Simulation summary

[r2SCAN+rVV10] sulvanite-type Cu3VSe4: V/N = 21.2 Å3/atom
[r2SCAN+rVV10] Rb2AgNbTe4 in #70: V/N = 37.5 Å3/atom
[r2SCAN+rVV10] RbPN2 in #122: V/N = 13.0 Å3/atom
[DFT-r2SCAN] Y2Fe3Al in #166: V/N = 17.5 Å3/atom
[DFT-r2SCAN] Co in Fm-3m, no spin: V/N = 9.9 Å3/atom [measured: Co (Fm-3m): volume = 11.13 Å³/atom (291 K, diffraction)]
[DFT-PBEsol] RhO2 in P42/mnm: V/N = 10.2 Å3/atom
[r2SCAN+rVV10] RbAu2Bi4 in #136: V/N = 29.5 Å3/atom
[DFT-r2SCAN] Ag2HgSiSe4 in I-4: V/N = 25.9 Å3/atom
[r2SCAN+D4] příbramite (CuSbSe2) in #62: V/N = 23.6 Å3/atom
[DFT-r2SCAN] Ho2CoC in P63/mmc: V/N = 18.7 Å3/atom
[DFT-r2SCAN] Cu6Sn5 in #15: V/N = 17.7 Å3/atom [measured: volume = 17.78 Å³/atom (diffraction)]
[r2SCAN+rVV10] Ca3In2As4 in Pnnm: V/N = 25.5 Å3/atom
[r2SCAN+rVV10] K2P in #166: V/N = 30.3 Å3/atom
[r2SCAN+rVV10] CuHgInTe3 in #8: V/N = 31.5 Å3/atom
[DFT-r2SCAN] monoclinic NbTe2: V/N = 27.7 Å3/atom [measured: volume = 26.20 Å³/atom (diffraction)]
[r2SCAN+rVV10] monoclinic Sr2CdWO6: V/N = 13.5 Å3/atom
[DFT-r2SCAN] Ce2Ni4Ga3 in C2/m: V/N = 16.9 Å3/atom
[DFT-r2SCAN] YbAlO3 in Pnma: V/N = 10.0 Å3/atom
[r2SCAN+rVV10] La3Mg3Ru2 in P4/mmm: V/N = 24.7 Å3/atom
[r2SCAN+rVV10] Cs3Mg2Cl7 in #139: V/N = 28.5 Å3/atom [measured: volume = 27.95 Å³/atom (diffraction)]
[DFT-r2SCAN] Pr2Zn6Si3 in #189: V/N = 18.2 Å3/atom
[DFT-HSE06] Ba4Mo3O10 in Cmce, no spin: V/N = 15.2 Å3/atom
[r2SCAN+D4] AlGePo in #166: V/N = 29.8 Å3/atom
[DFT-r2SCAN] Ba5ScO6 in #12: V/N = 18.8 Å3/atom
[r2SCAN+rVV10] Ca3Lu4O9 in #146: V/N = 14.2 Å3/atom
[DFT-r2SCAN] Y10Sn4C3 in I4/mmm: V/N = 24.5 Å3/atom
[DFT-r2SCAN] La2Cu15Zn2 in #166: V/N = 14.2 Å3/atom
[DFT-r2SCAN] Zr3Zn2O in #213: V/N = 16.2 Å3/atom
[DFT-HSE06] SrW2O6 in #62: V/N = 13.2 Å3/atom
[DFT-r2SCAN] Ag8Zn4In in #12: V/N = 16.6 Å3/atom
[r2SCANh] Y2FeCrO6 in #14: V/N = 11.0 Å3/atom
[r2SCAN+rVV10] Bi16Ge16TcTe47 in P1: V/N = 33.6 Å3/atom